crystal  space group  expt.  method  mean atomic volume [Å^3/atom]
YCo4Sn6  I-42m  -  DFT-PBEsol  18.4
YbPd3  Pm-3m  volume = 16.44 Å³/atom (diffraction)  PET-OMat-S (machine-learned potential)  17.1
In5S7  C2/m  -  PET-MAD-S 1.6 (machine-learned potential)  23.1
CdSnZnO3  P2_1/m  -  DFT-r2SCAN  14.0